Benchmark for ZnMoO4 (P-1)

Band gap. Measurements give 3.96 eV (optical gap, roughly, as the cut-off of a 2 mm thickness, at an unstated temperature, by optical transmission, on a single crystal). Calculations give 3.60 eV with PBE+U, 3.47 eV with DFT-PBEsol, 4.88 eV with r2SCANh, 3.34 eV with DFT (LDA), 3.94 eV with r2SCAN+U, 6.08 eV with PBE0, 3.57 eV with DFT-PBE, 3.60 eV with revPBE, 5.93 eV with GW (G0W0 from r2SCAN), 3.88 eV with r2SCAN+rVV10, 3.90 eV with DFT-r2SCAN, 5.10 eV with DFT-HSE06, 6.46 eV with DD-r2SCANH with spin-orbit coupling and 6.37 eV with r2SCAN0.

Static dielectric constant. Measurements give 8.67 (ceramic, microwave frequency). Calculations give 8.52 with HSEsol, 8.5 with DFT-r2SCAN, 9.25 with PBE+U, 9.11 with DFT (LDA), 9.74 with revPBE, 8.37 with r2SCAN+D4, 8.33 with r2SCAN+rVV10, 9.07 with PBE0, 9.2 with DFT-PBE, 9.12 with DFT-PBEsol, 8.19 with r2SCAN0, 9.1 with DFT-HSE06, 8.73 with B3LYP and 9.56 with BLYP.

Volume. Experiment gives 14.27 Å³/atom (diffraction). Calculations give 14.21 Å³/atom with r2SCAN+D4, 15.24 Å³/atom with DFT-PBE, 14.37 Å³/atom with DFT-PBEsol, 14.3 Å³/atom with r2SCANh, 13.8 Å³/atom with DFT (LDA), 15.27 Å³/atom with PBE+U, 14.37 Å³/atom with DFT-r2SCAN, 14.64 Å³/atom with DFT-HSE06, 14.15 Å³/atom with HSEsol, 14.14 Å³/atom with r2SCAN+rVV10, 15.84 Å³/atom with revPBE, 15.84 Å³/atom with BLYP, 14.38 Å³/atom with r2SCAN+U and 14.61 Å³/atom with PBE0.

Density. In the lab it is 4.34 g/cm³. Calculations give 4.26 g/cm³ with DFT-HSE06, 4.34 g/cm³ with DFT-r2SCAN and 4.34 g/cm³ with r2SCAN+U.

Formation energy. Measurements give -1139.7 kJ/mol, or -1.9687 eV/atom (formation enthalpy). Calculations give -1.86 eV/atom with HSEsol, -1.992 eV/atom with r2SCAN+rVV10, -1.984 eV/atom with BLYP, -1.905 eV/atom with PBE+U, -1.981 eV/atom with DFT-r2SCAN, -2.005 eV/atom with r2SCAN+D4, -1.953 eV/atom with r2SCAN0, -1.831 eV/atom with DFT-PBE, -1.848 eV/atom with PBE0, -1.97 eV/atom with r2SCANh, -2.045 eV/atom with DFT (LDA), -1.837 eV/atom with DFT-PBEsol, -2.026 eV/atom with B3LYP and -1.839 eV/atom with DFT-HSE06.